First-principles data

When ScNbO4 (scandium niobate) in P-4m2 is calculated with DFT-PBE, the calculated energy gap is 1.91 eV. Experiment gives ScNbO4 (monoclinic wolframite-type, P2/c) a band gap of 4.8 eV (powder, UV-vis diffuse reflectance).
When ZrVN2 in P4/mmm (at 2.5 GPa) is calculated with DFT-PBEsol, the calculated energy gap is 0.00 eV.